We ran SevenNet-0 (machine-learned potential) on NbMoCN (space group P3m1) and found that its cell volume per atom is 11 Å³ per atom.
We ran vdW-DF-C09 on NaPF₆ (space group Fm3̄m) (+3% (001) biaxial strain) and found that its ΔE vs. the undeformed cell is 6.627 meV/atom and its average in-plane stress (σ_xx + σ_yy)/2 (tensile > 0) is 2.221 GPa.
We ran DFT-PBEsol on HfZrN2 (space group P-6m2) and found that its density is 10.65 g/cm^3, its ⟨d_NN⟩ is 2.260 angstrom, its length of lattice vector a is 3.144 angstrom, its length of lattice vector c is 5.419 angstrom and its mean bond length between the Zr site and its 6 nearest neighbours is 2.276 angstrom.
When δ-TiN (under 2.5 GPa) is calculated with GFN1-xTB (tight binding), the cell volume per atom is 9 Å³ per atom. When TiN (Fm-3m) at ambient pressure is measured, the volume is 9.51 Å³/atom (diffraction).
We ran PET-OMAD-S (machine-learned potential) on B2 RhAl (space group Pm-3m) and found that its Voigt–Reuss–Hill shear modulus is 99.11 GPa, its VRH-averaged elastic modulus E is 253.3 GPa, its elastic stiffness constant C11 is 299.4 GPa, its elastic stiffness constant C12 is 135.8 GPa, its elastic stiffness constant C44 is 112.7 GPa and its ν (Hill average) is 0.278.
We ran DFT-PBE on zinc-blende CdTe (space group F-43m) and found that its computed bandgap energy is 0.6 eV. In the lab, CdTe (F-43m) shows a band gap of 1.49 eV (300 K).
When ordered Ga₀.₅Al₀.₅N (space group P4/mmm) (-3% strain along the [001] axis, no transverse cell relaxation) is calculated with HSE06@PBE, the computed min. direct gap is 3.514 eV.
We ran DFT-PBEsol on W3Mo (space group P42/mmc) and found that its density of states within about 0.2 eV of the Fermi energy is 0.426 states/eV per atom.
We ran DFT-PBEsol on BeTe (space group F4̄3m) and found that its bulk modulus B is 60 GPa. Measurements on BeTe (F-43m) find a bulk modulus of 66.8 GPa.
When SrCd₃O₄ (space group Pm3̄m) is calculated with DFT-PBEsol, the transverse sound velocity v_t of the polycrystalline aggregate is 2.783 km s⁻¹ and the θ_D from the mean sound velocity is 384.6 K.
When D022 TaAl₃ (under 6 GPa) is calculated with DFT-PBEsol, the computed bandgap energy is 0.0 eV. In experiments on TaAl3 (I4/mmm) at ambient pressure, the band gap is 0 eV (metallic, no gap).
When Ti₃NbC₄ (space group Pm3̄m) is calculated with DFT-PBEsol, the cell volume per atom is 10 Å³ per atom.
When antifluorite Li₂S (space group Fm3̄m) (shear strain of +3% between the [110] and [001] directions) is calculated with PBEsol on HSE06 bands + SOC, the orientation-averaged electron mobility at 300 K is 127.0 cm2/V·s.
We ran DFT-PBEsol on half-Heusler ZrCoSb (space group F4̄3m) and found that its Voigt–Reuss–Hill shear modulus is 84.90 GPa, its VRH-averaged elastic modulus E is 214.3 GPa, its elastic stiffness constant C11 is 293.8 GPa, its elastic stiffness constant C12 is 78.43 GPa and its elastic stiffness constant C44 is 72.38 GPa. In experiments on ZrCoSb (F-43m), the Young's modulus is 207 GPa (sound velocities).
When HfSiC₂ (space group P3m1) is calculated with HSE06@PBE, the computed min. direct gap is 2.096 eV.
We ran PET-OMAD-S (machine-learned potential) on delafossite CuGaO2 (space group R-3m) (at 20 GPa) and found that its Voigt–Reuss–Hill shear modulus is 46.45 GPa, its VRH-averaged elastic modulus E is 131.2 GPa, its elastic stiffness constant C11 is 330.4 GPa, its elastic stiffness constant C12 is 158.2 GPa, its elastic stiffness constant C13 is 178.0 GPa and its elastic stiffness constant C33 is 680.8 GPa.
When fluorite-type AuGa₂ (under 5 GPa) is calculated with PBE+D3, the softest optical mode frequency at q = 0 (negative if unstable) is 157.8 cm^-1.
We ran DFT-PBEsol on TiWIrAl (space group F4̄3m) and found that its density is 12.87 g/cm^3, its ⟨d_NN⟩ is 2.663 angstrom, its length of lattice vector a is 6.150 angstrom and its mean bond length between the Ir site and its 8 nearest neighbours is 2.663 angstrom.
When γ-CuTi-type ZrAg is calculated with DFT-PBEsol, the cell volume per atom is 19 Å³ per atom. As measured, it has a volume of 19.85 Å³/atom (diffraction).
We ran DFT-PBEsol on InAu₂Sb (space group P6̄m2) and found that its formation enthalpy is -0.2 eV atom⁻¹.
We ran DFT (LDA) on rock-salt KCl and found that its cell volume per atom is 28 Å³ per atom. Experiment gives it a volume of 30.94 Å³/atom (diffraction).
We ran MACE-MPA-0 (machine-learned potential) on ThCr2Si2-type BaPd₂As₂ and found that its cell volume per atom is 22 Å³ per atom.
When Li₄SO (space group P4/mmm) is calculated with DFT-PBEsol, the cell volume per atom is 11 Å³ per atom.
When w-BN (space group P6₃mc) (-0.8% (112̄0) biaxial strain) is calculated with GFN1-xTB (tight binding), the electron effective mass is 0.98 m₀.